Al₃NiRu₂ (Pmmm) / PBE / enthalpy of formation: -0.71 eV atom⁻¹
Hf3ZrN4 (I4/mmm), -1.2% biaxial strain in the (110) plane / PBE / average DOS within approximately ±0.2 eV of the Fermi level: 0.302 states/eV per atom / E_strained − E_unstrained: 5.828 meV per atom / mean in-plane stress (negative in compression): -6.443 GPa
CsCl-type TlI (Pm-3m) / PW91 / enthalpy of formation: -0.73 eV atom⁻¹; vs experiment: TlI (α): formation enthalpy = -29.56 kcal/mol (298 K)
Ca₂N₃V (C2/c) / PBEsol / length of lattice vector a: 5.542 angstrom / unit-cell parameter b: 10.32 angstrom / cell length c: 11.50 angstrom / D_calc: 3.499 g cm⁻³ / mean NN distance: 1.986 angstrom / β (conventional cell): 92.23 deg; vs experiment: a = 5.595, b = 10.41, c = 11.622 Å (powder, 293 K, diffraction, on the paper's own axes)
Ge₂Sc₂Te₅ (P3̄m1), +1.5% uniaxial strain parallel to [0001] / B3LYP / theoretical min. direct gap: 1.607 eV
O₃Rb₂Sn₂ (R3̄m), ε_biax = -0.5% in the (0001) plane / AM05 (remark: doubtful: the differences between the cells may be largely numerical noise or rounding) / electron band mass: 0.33 m₀
AgAuO (F4̄3m) / PBE (remark: without LO-TO splitting) / highest-frequency Γ mode without LO–TO splitting: 76 cm-1
In2GaAlO6 (R3) / PBE+D3 (remark: doubtful) / hole eff. mass (directional harmonic avg.): 1.975 m₀
CoZn (P6̄m2), ε_biax = +1.5% in the (0001) plane / CHGNet 0.3.0 (machine-learned potential) / E_strained − E_unstrained: 3.799 meV per atom / mean in-plane stress (negative in compression): 3.195 GPa
InN₆Sc₂Y₃ (P2/m) / PW91 / theoretical min. direct gap: 0.575 eV
Mn₃Sb₄W (P2/m) / PBEsol / enthalpy of formation: 0.17 eV atom⁻¹
Cr3Se4 (C2/m), spins alternating (010) planes / LDA / atomic volume: 17.1 A^3/atom
Ge₂LiO₆Os (Fm3̄m) / MACE-MPA-0 (machine-learned potential) / enthalpy of formation: -1.01 eV atom⁻¹
Ga₂InN₇Sc₂Y₂ (Imm2), ε_biax = +2% in the (010) plane / PBEsol / hole eff. mass (directional harmonic avg.): 0.473 m₀ / E_strained − E_unstrained: 10.62 meV per atom / mean in-plane stress (negative in compression): 6.833 GPa
ordered Sn₀.₂₅Si₀.₂₅Ge₀.₅ (P4̄m2) / PBE / modulus of rigidity (Hill average): 38.28 GPa / modulus of elasticity (Hill average): 93.89 GPa / elastic stiffness coefficient c11: 111.0 GPa / elastic stiffness coefficient c12: 23.13 GPa / elastic stiffness coefficient c13: 37.32 GPa / elastic stiffness coefficient c33: 96.94 GPa
Au₄Cu₅Sn₃ (P3m1) / PBEsol / atomic volume: 16.3 A^3/atom